Simulation summary

Compound & Symmetry & Case & experimental value & Theory & Remark & Cell volume per atom [A^3/atom] \\
\hline
orthorhombic BaNiRuGe2 & F222 & - & - & HSEsol & - & 20 \\
hexagonal CSi3 & P-6m2 & (0001) in-plane biaxial strain of +1.5% & - & r2SCAN meta-GGA & - & 15 \\
tetragonal CaRh2Zn2B & P4/mmm & - & - & vdW-DF-cx & - & 16 \\
tetragonal Mg3Y2Hf & P4/mmm & - & - & r2SCAN meta-GGA & - & 25 \\
hexagonal NbS & P-6m2 & - & volume = 15.55 Å³/atom (diffraction) & TM & - & 15 \\
orthorhombic Al2S3 & Imm2 & - & - & r2SCAN meta-GGA & - & 22 \\
antiperovskite Sr3SnO & Pm-3m & - & - & SCAN & - & 27 \\
hexagonal Ti6ZnAs2 & P-62m & - & - & HSE06 hybrid DFT & - & 16 \\
monoclinic PdTeSe & P21/c & +1.6% axial strain in the [010] direction & - & DFT-LDA & doubtful: this method may have relaxed the cell to another structure than the given one & 21 \\
Sr3Cu2AgAs3 & R32 & - & - & PET-OMat-S (machine-learned potential) & - & 24 \\
Sr2PbO4 & Cmce & - & Sr2PbO4 (Pbam): volume = 15.47 Å³/atom (diffraction) & r2SCAN meta-GGA & - & 16 \\
orthorhombic Lu2SSe2 & Immm & - & - & DFT-LDA & - & 24 \\
trigonal BaMgPd2Al2 & P-3m1 & - & - & DFT (PBEsol) & - & 22 \\
tetragonal LaCoP & I41md & (001) in-plane biaxial strain of +0.8% & - & r2SCAN+SOC & - & 19 \\
fluorite CdF2 & - & - & volume = 13.03 Å³/atom (diffraction) & r2SCAN+D4 & - & 13 \\
tetragonal Ag4CuAu3Bi4 & I-42m & - & - & HSE06 hybrid DFT & - & 22 \\